How well do first-principles methods describe Li2UMo2O10 (P-1)?

Formation energy. Calculations give -2.516 eV/atom with DFT (r2SCAN). In the lab it is -3456 kJ/mol, or -2.388 eV/atom (formation enthalpy, powder, 298 K, HF solution calorimetry).

Volume. Calculations give 15.2 Å³/atom with DFT (r2SCAN). Experiment gives 15.17 Å³/atom (diffraction).